## Ga2InAlSb4 [P3m1]
PBE+D3 results
remark: without LO-TO splitting
highest zone-center phonon: 316 cm-1

## zinc blende CuBr, +2% biaxial strain in the (111) plane
r²SCAN results
remark: without LO-TO splitting
highest zone-center phonon: 124 cm-1
measured: unstrained CuBr (F-43m): highest zone-centre phonon = 138 cm⁻¹ (single crystal, 80 K, Raman)

## InGa₃AlP₅ [R3m]
GFN1-xTB (tight binding) results
remark: without LO-TO splitting
highest zone-center phonon: 396 cm-1

## NaTl₂Bi [Fm3̄m]
PBEsol results
remark: doubtful: differences from other cells or methods may come from unequal k-meshes, smearings or other settings; without LO-TO splitting
highest zone-center phonon: 123 cm-1